Computed values

| crystal | space group | case | functional | result | observed |
|---|---|---|---|---|---|
| TiV2 | I4/mmm, tetragonal | - | HSE06 | lowest optical phonon at the zone centre (negative if imaginary) 162.5 cm⁻¹ | - |
| Ag2O4SiZn | Pc, monoclinic | uniaxially strained by +1% along [001] | PBEsol | calculated band gap 0.6 eV | - |
| InO8RbW2 | P-3m1, trigonal | - | r2SCAN | mean electronic relative permittivity 2.752; long-wavelength refractive index (mean over directions) 1.659; birefringence (extraordinary less ordinary index) -0.035 | - |
| ScGaAl2N4 | P3m1 | at 1.5 GPa | r2SCAN | lowest optical phonon at the zone centre (negative if imaginary) 113.9 cm⁻¹; mean lattice thermal conductivity at 300 K 74.97 W/(m K); lattice thermal conductivity across the c axis at 300 K 95.75 W/(m K); lattice thermal conductivity along the c axis at 300 K 33.40 W/(m K); mean lattice thermal conductivity at 300 K with a single isotope of each element 76.74 W/(m K) | - |
| Al3Ga2N3P2 | R3m, rhombohedral | - | PET-MAD-S 1.6 (machine-learned potential) | elastic constant C44 63.40 GPa; Poisson's ratio (Hill average) 0.265; Vickers hardness (empirical estimate) 10.46 GPa; longitudinal speed of sound in a polycrystal 7.567 km/s; transverse speed of sound in a polycrystal 4.277 km/s; elastic Debye temperature 584.6 K | - |
| CrNaS4Ti | Cm, monoclinic | at 10 GPa | LDA | largest spin moment on one atom 2.429 μB | - |
| α′-Ag3In | Pm-3m, cubic | - | PBEsol | volume 18 Å³/atom | volume = 17.79 Å³/atom (diffraction) |
| Co3Fe2Sn | P-3m1, trigonal | - | r2SCAN | formation energy -0.1 eV/atom | - |
| CrTa4 | I4/m, tetragonal | - | PBEsol+DMFT | calculated band gap 0.0 eV | - |
| half-Heusler AsIrZr | - | - | HSE12s | volume 19 Å³/atom | - |
| calcium chloride (CaCl2) | P-3m1, trigonal | - | mTASK | calculated band gap 7.9 eV | CaCl2 (Pnnm): band gap = 10.5 eV (single crystal, XPS and quantum yield) |
| CuGaMg4 | I422, tetragonal | under biaxial strain of +3% in the (100) plane, other dimensions fixed | PBEsol | density of states within about 0.2 eV of the Fermi level 0.377 states/eV per atom; energy relative to the unstrained cell 11.15 meV/atom; mean in-plane stress, positive in tension 3.006 GPa | - |
| CrNb5 | Cmmm, orthorhombic | biaxial ε_∥ = -3.6%, (010) plane | r2SCAN | energy relative to the unstrained cell 16.57 meV/atom; mean in-plane stress, positive in tension -4.355 GPa | - |
| ScAg2Al3 | P6/mmm | - | LDA (VWN) | density of states within about 0.2 eV of the Fermi level 0.296 states/eV per atom | - |
| Mo2Se2Te4W | P-6m2, hexagonal | biaxial ε_∥ = -3%, (0001) plane | DD-PBE0 | calculated smallest direct gap 1.224 eV | - |
| ordered SrTa0.5Nb0.5F7 | Pm, monoclinic | biaxial ε_∥ = -0.75%, (001) plane | r2SCAN | lowest optical phonon at the zone centre (negative if imaginary) 41.14 cm⁻¹; mean electronic relative permittivity 2.445; long-wavelength refractive index (mean over directions) 1.564 | - |